Calculations on ZrHf₂N₄ in No. 12 with r2SCAN yield an effective mass of electrons of 0.60 m0.

Calculations on LiRbS in No. 187 with r2SCAN yield a mean atomic volume of 25.1 Å^3/atom. Experimentally, LiRbS (P4/nmm) has a volume of 23.67 Å³/atom (diffraction).

With vdW-DF-cx, we obtain for tantalum pentoxide in No. 59 (-1.5% strain applied along the [010] axis) a calculated E_g of 2.41 eV. When unstrained Ta2O5 (phase not stated) is measured, the band gap is 4.2 eV (300 K).

Calculations on nickel disulfide in No. 164 with r²SCAN+rVV10 yield a mean density of states in a window of roughly ±0.2 eV centred on E_F of 0.389 states/eV per atom and a Fermi velocity averaged over the Fermi surface of 3.927 10⁵ m/s.